Be4SeTe3 (P-4m2) | TPSS | calculated largest energy gap near the Fermi level: 1.999 eV | calculated gap between the highest occupied and lowest unoccupied levels: 1.999 eV
Zn$_{7}$S$_{5}$Se$_{2}$ (Imm2), neutral V$_{\mathrm{Se}}$ defect, supercell of 28 atoms | DSH | calculated largest energy gap near the Fermi level: 2.849 eV | calculated gap between the highest occupied and lowest unoccupied levels: 2.849 eV
Sr3Ga2P4 (C2/c) | optB88-vdW | calculated largest energy gap near the Fermi level: 1.080 eV | calculated gap between the highest occupied and lowest unoccupied levels: 1.080 eV
rhombohedral BaTiO3 (R3m), Rb substituting for Ba, 1 in 9 | DFT-LDA (remark: doubtful: the moment doesn't fit the electron count, so bands are partly filled on this k-mesh) | calculated largest energy gap near the Fermi level: 2.355 eV | calculated gap between the highest occupied and lowest unoccupied levels: 0.000 eV [experiment: BaTiO3 (P4mm): band gap = 3.3 eV (n-type)]
Sc$_{3}$VO$_{6}$ (R$\bar{3}$) | HSE06 hybrid DFT (remark: doubtful) | calculated largest energy gap near the Fermi level: 2.929 eV
InAl$_{5}$P$_{2}$As$_{4}$ (P1), neutral In$_{\mathrm{Al}}$ defect (site 4 of 5), supercell of 24 atoms | DFT-LDA | calculated largest energy gap near the Fermi level: 1.470 eV | calculated gap between the highest occupied and lowest unoccupied levels: 1.470 eV
Zn$_{3}$Mo$_{2}$O$_{9}$ (P2$_{1}$/m) | B1WC | calculated largest energy gap near the Fermi level: 4.379 eV | calculated gap between the highest occupied and lowest unoccupied levels: 4.379 eV
Zr$_{3}$S$_{2}$Se$_{4}$ (P3m1), Br$_{\mathrm{Se}}$ defect (site 4 of 4), sublattice concentration 1/16 | DD-RSH-CAM | calculated largest energy gap near the Fermi level: 0.574 eV | calculated gap between the highest occupied and lowest unoccupied levels: 0.000 eV
Ba2WO5 (Pnma), Mg substituting for W, 1 in 4 | DD-r2SCANH (remark: doubtful) | calculated largest energy gap near the Fermi level: 1.450 eV [experiment: undoped Ba2WO5 (Pnma): band gap = 3.9 eV (powder, UV-vis diffuse reflectance)]
OII-hafnium oxide | HSE06 hybrid DFT | calculated largest energy gap near the Fermi level: 5.012 eV | calculated gap between the highest occupied and lowest unoccupied levels: 5.012 eV [experiment: HfO2 (phase not stated): band gap = 5.5 eV]
CaLa$_{2}$RuO$_{6}$ (P2$_{1}$/c), neutral Ca$_{\mathrm{Ru}}$ defect, supercell of 40 atoms | HSE06 hybrid DFT (remark: doubtful) | calculated largest energy gap near the Fermi level: 1.366 eV
RbNaCuAs (P21/m) | DFT (PBEsol) | calculated largest energy gap near the Fermi level: 0.803 eV | calculated gap between the highest occupied and lowest unoccupied levels: 0.803 eV